First-principles data

Q: What does r²SCAN+rVV10 give for C2F2Ge5 (P-1)?
A: The atomic volume is 17.8 Å^3/atom.

Task: estimate the HSE06 result for AgAuCuNaS2 (I-4m2).
Answer: atomic volume 20.1 Å^3/atom

Q: What does HSE06 give for B2SO6 (C2)?
A: The atomic volume is 9.2 Å^3/atom.

Task: estimate the r²SCAN+rVV10 result for N2O6Sn (P2_1).
Answer: atomic volume 12.8 Å^3/atom

Task: estimate the r²SCAN+U result for CoCuF3 (R-3c).
Answer: atomic volume 11.5 Å^3/atom

Q: What does r²SCAN give for CHfZr2 (R3m)?
A: The atomic volume is 18.6 Å^3/atom.

Task: estimate the r²SCAN result for Ba8Cu3Nb5O24 (Amm2).
Answer: atomic volume 13.8 Å^3/atom

Task: estimate the r²SCAN+U result for CoO (C2/m).
Answer: atomic volume 9.7 Å^3/atom
Experimentally, CoO (Fm-3m) has a volume of 9.68 Å³/atom (diffraction).